{"compound": "Al2RhRu", "space_group": "P4/mmm", "method": "DFT-PBEsol", "cell length a [Å]": 2.971, "c lattice constant [Å]": 5.951, "D_calc [g/cm3]": 8.152, "avg. NN distance rNN [Å]": 2.565}
{"compound": "bromide of Millon's base (Hg2NBr)", "space_group": "R3m", "system": "pressurized to 2 GPa", "method": "DFT-PBE", "cell length a [Å]": 3.898, "c lattice constant [Å]": 21.91, "D_calc [g/cm3]": 8.555, "avg. NN distance rNN [Å]": 2.346}
{"compound": "ScLiAg2F6", "space_group": "Fm-3m", "system": "pressurized to 6 GPa", "method": "DFT-PBE", "cell length a [Å]": 7.830, "D_calc [g/cm3]": 5.280, "avg. NN distance rNN [Å]": 2.100, "⟨dNN⟩ (F site, 2-fold coordination) [Å]": 1.957}
{"compound": "CaSe2", "space_group": "I4/mmm", "method": "PBE+D3(BJ)", "cell length a [Å]": 3.903, "c lattice constant [Å]": 9.901, "D_calc [g/cm3]": 4.361, "avg. NN distance rNN [Å]": 2.647, "minimum first-shell coordination distance d_min of Se [Å]": 2.460, "longest Se bond length in the first coordination shell [Å]": 2.460}
{"compound": "rock-salt lithium bromide", "system": "pressurized to 1.5 GPa", "method": "DFT-r2SCAN", "cell length a [Å]": 5.377, "D_calc [g/cm3]": 3.711, "avg. NN distance rNN [Å]": 2.688, "minimum first-shell coordination distance d_min of Li [Å]": 2.688, "longest Li bond length in the first coordination shell [Å]": 2.688, "ΔV/V0 [%]": -4.326, "measured": "LiBr (Fm-3m) at ambient pressure: a = 5.489 Å (X-ray diffraction); LiBr (rock-salt, Fm-3m) at ambient pressure: density = 3.46 g/cm³"}
{"compound": "Nb2Zr4CN5", "space_group": "Pm", "system": "(100) in-plane biaxial strain of +2%", "method": "DFT-PBEsol", "cell length a [Å]": 5.451, "unit-cell edge length b [Å]": 3.254, "c lattice constant [Å]": 7.946, "D_calc [g/cm3]": 7.456, "avg. NN distance rNN [Å]": 2.242, "minimum first-shell coordination distance d_min of Nb [Å]": 2.211}
{"compound": "SnSiO4", "space_group": "P21", "system": "+2.4% strain applied along the [100] axis", "method": "DFT-r2SCAN", "cell length a [Å]": 5.450, "unit-cell edge length b [Å]": 4.241, "c lattice constant [Å]": 7.689, "D_calc [g/cm3]": 3.940, "avg. NN distance rNN [Å]": 1.736, "minimum first-shell coordination distance d_min of Si [Å]": 1.613}
{"compound": "Si2C3", "space_group": "Imma", "system": "pressurized to 6 GPa", "method": "DFT-PBEsol", "cell length a [Å]": 2.562, "unit-cell edge length b [Å]": 2.909, "c lattice constant [Å]": 24.26, "D_calc [g/cm3]": 3.388, "avg. NN distance rNN [Å]": 1.674, "minimum first-shell coordination distance d_min of C [Å]": 1.524}
{"compound": "In2TeS", "space_group": "Ama2", "system": "pressurized to 4 GPa", "method": "DFT (LDA)", "cell length a [Å]": 6.602, "unit-cell edge length b [Å]": 10.82, "c lattice constant [Å]": 10.76, "D_calc [g/cm3]": 6.729, "avg. NN distance rNN [Å]": 2.717, "minimum first-shell coordination distance d_min of In [Å]": 2.475}
{"compound": "NiPdCoMn", "space_group": "Pmmm", "system": "(100) in-plane biaxial strain of -3%", "method": "DFT-PBE", "cell length a [Å]": 3.829, "unit-cell edge length b [Å]": 3.603, "c lattice constant [Å]": 3.606, "D_calc [g/cm3]": 9.312, "avg. NN distance rNN [Å]": 2.549, "minimum first-shell coordination distance d_min of Mn [Å]": 2.549}
{"compound": "B-type scandium oxide", "system": "+4.5% strain applied along the [001] axis", "method": "DFT-PBEsol", "cell length a [Å]": 12.95, "unit-cell edge length b [Å]": 3.180, "c lattice constant [Å]": 8.335, "D_calc [g/cm3]": 4.078, "avg. NN distance rNN [Å]": 2.062, "minimum first-shell coordination distance d_min of O [Å]": 2.018, "measured": "unstrained Sc2O3 (monoclinic, C2/m): density = 4.163 g/cm³"}
{"compound": "antiperovskite Ca3GeN", "method": "DFT-PBE", "cell length a [Å]": 4.823, "D_calc [g/cm3]": 3.061, "avg. NN distance rNN [Å]": 2.611, "measured": "a = 4.757 Å (powder X-ray diffraction)"}
{"compound": "Al4P3As", "space_group": "Cm", "system": "(001) in-plane biaxial strain of +1.2%", "method": "DFT-PBE", "cell length a [Å]": 13.20, "unit-cell edge length b [Å]": 3.979, "c lattice constant [Å]": 6.759, "D_calc [g/cm3]": 2.626, "avg. NN distance rNN [Å]": 2.404, "minimum first-shell coordination distance d_min of P [Å]": 2.381}
{"compound": "CuAu-ordered GaAlAs2", "system": "(110) in-plane biaxial strain of +3%", "method": "DFT-PBE", "cell length a [Å]": 4.068, "c lattice constant [Å]": 5.908, "D_calc [g/cm3]": 4.194, "avg. NN distance rNN [Å]": 2.511, "minimum first-shell coordination distance d_min of Ga [Å]": 2.519, "longest Ga bond length in the first coordination shell [Å]": 2.519}
{"compound": "TaTiBa2O6", "space_group": "P4/mmm", "system": "(001) in-plane biaxial strain of -3%", "method": "DFT-PBEsol", "cell length a [Å]": 3.912, "c lattice constant [Å]": 8.243, "D_calc [g/cm3]": 7.891, "avg. NN distance rNN [Å]": 2.133, "minimum first-shell coordination distance d_min of O [Å]": 1.956, "longest O bond length in the first coordination shell [Å]": 2.088}
{"compound": "FeCuC", "space_group": "Fdd2", "method": "DFT-PBE", "cell length a [Å]": 7.971, "unit-cell edge length b [Å]": 9.248, "c lattice constant [Å]": 6.139}
{"compound": "cubic BAs", "space_group": "F-43m", "system": "at 4 GPa", "method": "DFT-PBE", "cell length a [Å]": 4.770, "D_calc [g/cm3]": 5.247, "avg. NN distance rNN [Å]": 2.065, "⟨dNN⟩ (B site, 4-fold coordination) [Å]": 2.065, "measured": "BAs (cubic, F-43m) at ambient pressure: a = 4.777 Å (298 K); BAs (zincblende, F-43m) at ambient pressure: density = 5.22 g/cm³ (300 K)"}
{"compound": "HgMgI4", "space_group": "P-4m2", "method": "PBE+D3(BJ)", "cell length a [Å]": 4.355, "c lattice constant [Å]": 12.63, "D_calc [g/cm3]": 5.077, "avg. NN distance rNN [Å]": 2.792}
{"compound": "Cu2TiZr", "space_group": "Cm", "system": "+1% strain applied along the [001] axis", "method": "DFT-PBEsol", "cell length a [Å]": 8.820, "unit-cell edge length b [Å]": 6.413, "c lattice constant [Å]": 7.385, "D_calc [g/cm3]": 7.256, "avg. NN distance rNN [Å]": 2.638, "minimum first-shell coordination distance d_min of Ti [Å]": 2.614}
{"compound": "Sc2RbCsSe4", "space_group": "C2/m", "system": "-1% strain applied along the [001] axis", "method": "DFT-PBE", "cell length a [Å]": 16.41, "unit-cell edge length b [Å]": 4.076, "c lattice constant [Å]": 6.963, "D_calc [g/cm3]": 4.491, "avg. NN distance rNN [Å]": 2.933, "minimum first-shell coordination distance d_min of Se [Å]": 2.748}
{"compound": "Sn4PdAu3", "space_group": "P2/m", "system": "-2% strain applied along the [100] axis", "method": "DFT-PBE", "cell length a [Å]": 5.585, "unit-cell edge length b [Å]": 4.341, "c lattice constant [Å]": 7.530, "D_calc [g/cm3]": 10.66, "avg. NN distance rNN [Å]": 2.798, "minimum first-shell coordination distance d_min of Au [Å]": 2.792}
{"compound": "SrTiSn2Si2", "space_group": "Amm2", "method": "DFT-PBEsol", "cell length a [Å]": 6.795, "unit-cell edge length b [Å]": 3.930, "c lattice constant [Å]": 9.994, "D_calc [g/cm3]": 5.339, "avg. NN distance rNN [Å]": 2.796}
{"compound": "TaScSr2O6", "space_group": "Amm2", "method": "DFT-PBEsol", "cell length a [Å]": 8.138, "unit-cell edge length b [Å]": 5.698, "c lattice constant [Å]": 5.700, "D_calc [g/cm3]": 6.246, "avg. NN distance rNN [Å]": 2.120}
{"compound": "SnGe3Si8", "space_group": "P3m1", "system": "-1% strain applied along the [0001] axis", "method": "DFT-PBE", "cell length a [Å]": 3.985, "c lattice constant [Å]": 19.35, "D_calc [g/cm3]": 3.501, "avg. NN distance rNN [Å]": 2.401, "minimum first-shell coordination distance d_min of Sn [Å]": 2.515, "longest Sn bond length in the first coordination shell [Å]": 2.593}
{"compound": "TiCo3Si8", "space_group": "Cmmm", "system": "pressurized to 4 GPa", "method": "DFT-PBE", "cell length a [Å]": 7.053, "unit-cell edge length b [Å]": 12.57, "c lattice constant [Å]": 3.674, "D_calc [g/cm3]": 4.581, "avg. NN distance rNN [Å]": 2.321, "⟨dNN⟩ (Ti site, 8-fold coordination) [Å]": 2.539}
{"compound": "InCN2", "space_group": "P63/mmc", "method": "DFT-PBEsol", "cell length a [Å]": 3.643, "c lattice constant [Å]": 9.851, "D_calc [g/cm3]": 4.541, "avg. NN distance rNN [Å]": 1.540}
{"compound": "HgZnS2", "space_group": "P3m1", "system": "+1.5% uniaxial strain along [11-20]", "method": "DFT-PBEsol", "cell length a [Å]": 3.942, "c lattice constant [Å]": 6.559, "D_calc [g/cm3]": 6.143, "avg. NN distance rNN [Å]": 2.379, "minimum first-shell coordination distance d_min of Zn [Å]": 2.313, "longest Zn bond length in the first coordination shell [Å]": 2.393}
{"compound": "In3AuSn", "space_group": "Cm", "method": "DFT-PBEsol", "cell length a [Å]": 22.10, "unit-cell edge length b [Å]": 3.498, "c lattice constant [Å]": 3.138, "D_calc [g/cm3]": 9.129, "avg. NN distance rNN [Å]": 3.005, "β (conventional cell) [deg]": 98.10}
{"compound": "FeCo2", "space_group": "C2/m", "method": "DFT-PBEsol", "cell length a [Å]": 10.83, "unit-cell edge length b [Å]": 2.469, "c lattice constant [Å]": 4.928, "D_calc [g/cm3]": 9.000, "avg. NN distance rNN [Å]": 2.432, "β (conventional cell) [deg]": 103.4}
{"compound": "MoGeSi", "space_group": "Cmmm", "system": "+2.4% strain applied along the [001] axis", "method": "DFT-PBE", "cell length a [Å]": 4.630, "unit-cell edge length b [Å]": 8.043, "c lattice constant [Å]": 4.747, "D_calc [g/cm3]": 7.389, "avg. NN distance rNN [Å]": 2.635, "minimum first-shell coordination distance d_min of Si [Å]": 2.585}
{"compound": "AlGaN2", "space_group": "P3m1", "system": "+1% strain applied along the [1-100] axis", "method": "DFT-PBEsol", "cell length a [Å]": 3.167, "c lattice constant [Å]": 5.087, "D_calc [g/cm3]": 4.717, "avg. NN distance rNN [Å]": 1.911, "minimum first-shell coordination distance d_min of Al [Å]": 1.899, "longest Al bond length in the first coordination shell [Å]": 1.913}
{"compound": "MoTa5N6", "space_group": "P-6m2", "system": "(0001) in-plane biaxial strain of +2.4%", "method": "DFT-r2SCAN", "cell length a [Å]": 3.006, "c lattice constant [Å]": 17.07, "D_calc [g/cm3]": 13.48, "avg. NN distance rNN [Å]": 2.242, "minimum first-shell coordination distance d_min of Mo [Å]": 2.230, "longest Mo bond length in the first coordination shell [Å]": 2.230}